PET-MAD-S 1.6 (machine-learned potential) predicts that tetragonal In1 La2 Pt2 (P4/mbm, tetragonal) has a V/N of 24.8 A^3/atom.
PBEsol gives orthorhombic Cs1 H2 O2 P1 (Pnma, orthorhombic) a V/N of 18.4 A^3/atom. In experiments on it, the volume is 18.31 Å³/atom (298 K, diffraction).